Simulation summary

AgCuIn₂S₄ (I4̄, #82), pressure: 4 GPa by HSE06 → V/N 21.8 Å^3/atom
Ag₄Al₃InSc₄ (Imm2, #44) by HSE06 → V/N 19.5 Å^3/atom
Cr₃Hf₂Mn (R3̄m, #166), uniaxial [112̄0] strain of +3.6%, laterally clamped by r2SCAN → mean nearest-neighbour distance 2.627 angstrom, shortest Mn–neighbor distance in the first coordination shell 2.481 angstrom, first-shell Mn bond distance (max.) 2.503 angstrom
Cu₂PS₈Sb (C2, #5) by rVV10 → bulk modulus B0 20 GPa
PdSr₂Zn (R3m, #160) by PBEsol (remark: without LO-TO splitting) → highest Γ-point phonon frequency 193 1/cm
CdPb₂SSe₂ (Imm2, #44) by mBEEF → calculated electronic band gap 0.69 eV
CaLaRu2Sn2 (P4mm), +4.5% biaxial strain in the (001) plane by HSE12s (remark: without LO-TO splitting) → highest Γ-point phonon frequency 203 1/cm
Sc2C (Pnnm) by MS-B86bl → ΔHf -0.42 eV atom⁻¹
In₂NZr₂ (R3̄m, #166) by PBEsol → DOS near EF (about ±0.2 eV) 0.463 states/eV per atom, polycrystalline shear modulus in the Voigt-Reuss-Hill approximation 55.80 GPa, Young's modulus (Voigt–Reuss–Hill average) 143.8 GPa, c11 202.8 GPa, c12 50.82 GPa, c13 72.04 GPa
V2Rh3 (Immm), at 16 GPa by r2SCAN → lattice parameter along the a axis 2.674 angstrom, length of lattice vector b 3.509 angstrom, lattice parameter c 13.64 angstrom, crystallographic density Dx 10.65 g/cc, mean nearest-neighbour distance 2.542 angstrom, shortest V–neighbor distance in the first coordination shell 2.520 angstrom
ZrGe2O6 (Cm) by OFR2 → ΔHf -2.26 eV atom⁻¹
Ge₃LaNi (I4mm, #107) by r2SCAN+rVV10 → DOS near EF (about ±0.2 eV) 0.228 states/eV per atom
Co₂GaMg₃ (P4/mmm, #123) by r2SCAN (remark: doubtful: it relaxed to a cell whose proportions differ from the given one's by over 8%) → lowest Γ-point phonon frequency excluding acoustic modes (imaginary reported as negative) 91.57 1/cm
h-BN (P63/mmc), +1.5% uniaxial strain along [1-100], other dimensions held by r2SCAN+rVV10 → elastic strain energy 5.624 meV per atom, σ (uniaxial, tension positive) 13.44 GPa
Cu₂Sb₂Th (P3̄m1, #164), same cell size and shape as Na₂ThSb₂ by HSE06 (remark: without LO-TO splitting) → highest Γ-point phonon frequency 152 1/cm
Li2CdSnS4 (I-42m), +3% biaxial strain in the (001) plane by HSE06 → calculated electronic band gap 2.73 eV [experiment: unstrained Li2CdSnS4 (orthorhombic, Pmn21): band gap 3.26 eV]
NbW3VC5 (P3m1) by PBEsol → calculated electronic band gap 0.00 eV
AgI₆K₂Y (R3, #146) by DD-RSH-CAM → calculated electronic band gap 4.80 eV
BaCuGa₃ (I4mm, #107) by optPBE-vdW → V/N 22.3 Å^3/atom
CaThF6 (Fm-3m) by HSE06 → V/N 22.7 Å^3/atom
As₃Ga₅N₂ (R3m, #160), pressure: 3 GPa by PET-OMat-S (machine-learned potential) → lowest Γ-point phonon frequency excluding acoustic modes (imaginary reported as negative) 39.94 1/cm
AuInSTe (Cc, #9) by sX-LDA → V/N 27.9 Å^3/atom
F₃Na (R3̄m, #166) by PET-MAD-S 1.6 (machine-learned potential) (remark: doubtful: the cell is unstable against strain in DFT) → c11 28.94 GPa, c12 43.77 GPa, c13 19.00 GPa, c33 107.1 GPa, c44 16.09 GPa
chalcostibite copper antimony disulfide, biaxially strained by -1.5% in the (001) plane by PBEsol → lowest Γ-point phonon frequency excluding acoustic modes (imaginary reported as negative) 30.12 1/cm, average lattice thermal conductivity at 300 K 3.347 W m⁻¹ K⁻¹, κl,avg (300 K, no isotope scattering) 3.359 W m⁻¹ K⁻¹ [experiment: unstrained CuSbS2 (Pnma): thermal conductivity 1.5 W/(m K) (300 K)]